Simulation summary

crystal  symmetry  case  theory  remark  result  measured
AlO3Sc(11-20) surface  R3c  7.7 Å film  PBE  -  electron affinity 2.86 eV  -
CaCu5-type LaNi5  -  -  PBEsol  -  volume 13.7 Å³/atom  volume 14.42 Å³/atom (diffraction)
S3SeW2  Pm  2D slab, 1 layer  rev-vdW-DF2  -  electron affinity 3.90 eV  -
GeMgN2  P3m1  point defect V_{N} (q = 0) (next to 3 Ge and 1 Mg), 36-atom cell, from the pure elements  MACE-MPA-0 (machine-learned potential)  -  formation energy 1.70 eV  -
Fe2O9Se3  P6_3/m  -  PBEsol  not the ground state; doubtful  calculated widest gap near the Fermi level 0.448 eV; calculated gap between filled and empty levels 0.448 eV  -
L12 Fe3Pt  Pm-3m  -  PBEsol  -  net magnetic moment 1.97 μB/atom  Fe0.75Pt0.25 (alloy, Fm-3m): saturation moment per atom 2.27 μB (experiment)
wurtzite InN  P63mc  (11-20) surface, 10.7 Å film  r2SCAN0  -  calculated band gap 1.83 eV  bulk InN (P63mc): band gap 0.68 eV (300 K, direct)
Br2Sr(100) surface  Pnma  17.3 Å film  HSE06@PBE  -  ionization energy 7.61 eV  -
Al4InP5  Cm  point defect V_{Al} (q = 0) (site 1 of 4), 30-atom cell, from the pure elements  SevenNet-l3i5 (machine-learned potential)  -  formation energy 3.85 eV  -
AlGaP2  R3m  point defect V_{P} (q = 0) (next to 1 Al and 3 Ga), 28-atom cell  r2SCAN  doubtful  net spin moment of the cell 1 μB  -
NbN  I41md  (110) surface, 7.2 Å film  PBE  -  electron affinity 2.67 eV  -
AlBIn2N4(100) surface  I-4  4.6 Å film  PBEsol  -  surface energy 1.70 J/m2  -
HfZrZn  I4mm  -  MACE-MPA-0 (machine-learned potential)  -  shear modulus (Hill average) 41.00 GPa; Young's modulus (Hill average) 109.7 GPa; elastic constant C11 161.1 GPa; elastic constant C12 70.10 GPa; elastic constant C13 106.2 GPa; elastic constant C33 123.2 GPa  -
HfSe4Zr  R-3m  -  PBEsol  -  volume 21.1 Å³/atom  -
Li4SSe  P4/mmm  -  PBEsol  -  highest zone-centre vibration of the computed cell 494.3 cm⁻¹; energy of mixing from Li2Se and Li2S in the Fm-3m structure 6.413 meV/atom  -
CdZnSe2  Pmc21  neutral Cd interstitial, 32-atom cell, from the pure elements  PBE  doubtful  formation energy 1.95 eV  -
AgP4TiZn3  P-43m  point defect Te_{P}, 1 in 16  r2SCAN  -  lattice constant a 5.655 Å; mean distance from the doped site to its 5 nearest neighbours 2.778 Å; change in volume per atom 1.628 %  -
MoSTe  P-3m1  2D slab, 1 layer  PBE+D3(BJ)  -  calculated smallest direct gap 1.508 eV  -
hexagonal perovskite Cl3NiRb  -  point defect Li_{Ni}, 1 in 6  PBEsol  -  net spin moment of the cell 9 μB; largest spin moment on one atom 1.264 μB  -
Al2AsP  R3m  point defect Ge_{Al} (next to 1 As and 3 P), under -1.2% of biaxial strain in the (0001) plane ({111} on the underlying cubic axes), 1 in 14  HSEsol  -  calculated widest gap near the Fermi level 1.674 eV; calculated gap between filled and empty levels 0.000 eV  -
Ge2NiTi(100) surface  Pmn2_1  5.8 Å film  r2SCAN  -  density of states within about 0.2 eV of the Fermi level 0.742 states/eV per atom  -
AlAsGa2P2  P3m1  point defect Si_{As}, 1 in 4  PBEsol+D3  doubtful: it includes the strain energy of another functional's geometry  substitution energy 1.52 eV  -
TlVC2  R3m  (11-20) surface, 3.5 Å film  PBE  -  surface energy 1.17 J/m2  -
Al2CNTi4(10-10) surface  P-3m1  7.8 Å film  SevenNet-l3i5 (machine-learned potential)  -  surface energy 2.01 J/m2  -